MoMgO4 [C2/c] by PET-MAD-S 1.6+D3(BJ) (machine-learned potential) → cell volume per atom 12 Å³/atom [measured: MoMgO4 (C2/m): volume = 13.23 Å³/atom (293 K, diffraction)]
WSb2S [C2/m] by PET-OMat-S (machine-learned potential) → cell volume per atom 25 Å³/atom
Cs2Sb [Pnma] by PET-MAD-S 1.6+D3(BJ) (machine-learned potential) → cell volume per atom 47 Å³/atom [measured: volume = 46.27 Å³/atom (diffraction)]
MoCrB [P4/nbm] by GGA-PBEsol → cell volume per atom 11 Å³/atom
ordered K2.5Li0.5Sb [R-3m] by BEEF-vdW → cell volume per atom 40 Å³/atom
ordered Ga0.2In0.8P0.4Sb0.6 [Cm] by r2SCAN meta-GGA → cell volume per atom 30 Å³/atom
ordered ZrIn0.5Al0.5 [P4/mmm] by r2SCAN meta-GGA → cell volume per atom 21 Å³/atom
SnSr2Ba3S6 [C2] by GGA-PBEsol → cell volume per atom 29 Å³/atom
Cu4LuYO8 [I-4] by SevenNet-l3i5 (machine-learned potential) → cell volume per atom 11 Å³/atom
ordered Sr3Al0.5In0.5O [Fm-3m] by SevenNet-l3i5 (machine-learned potential) → cell volume per atom 29 Å³/atom
Sr2Cu2O3 [C2/m] by r2SCAN meta-GGA → cell volume per atom 18 Å³/atom
CdPb3TeSe3 [P4mm] by r2SCAN meta-GGA → cell volume per atom 29 Å³/atom
Mg3Hg2STe4 [Cm] by HSE06 hybrid DFT → cell volume per atom 32 Å³/atom
AgTa2F12 [P-1] by rev-vdW-DF2 → cell volume per atom 15 Å³/atom [measured: volume = 14.84 Å³/atom (diffraction)]
Nb4B7C [P-6m2] by GGA-PBEsol → cell volume per atom 10 Å³/atom
Cu2SrO3 [P2/m] by GGA-PBEsol (remark: doubtful: it relaxed to a cell whose proportions differ from the given one's by over 8%) → cell volume per atom 13 Å³/atom
Bi2SnMg [I-42d] by MACE-MPA-0 (machine-learned potential) → cell volume per atom 39 Å³/atom
BaInAs [Pnma] by r2SCAN meta-GGA → cell volume per atom 32 Å³/atom
ScIn3Al3N7 [Cm] by GGA-PBEsol → cell volume per atom 13 Å³/atom
rhombohedral CrCl3 [R-3] by vdW-DF-C09 → cell volume per atom 21 Å³/atom [measured: CrCl3 (P3212): volume = 22.60 Å³/atom (diffraction)]
ordered W0.5Mo0.5S0.5Te1.5 [P21/m] by rev-vdW-DF2 → cell volume per atom 24 Å³/atom
Ag2O3 [Fdd2] by r²SCAN+D4 → cell volume per atom 12 Å³/atom [measured: volume = 12.36 Å³/atom (diffraction)]
Li2TeF6 [P-31m] by GGA-PBEsol → cell volume per atom 12 Å³/atom
Ag2CdSnTe2SSe [P1] by HSE06 hybrid DFT → cell volume per atom 30 Å³/atom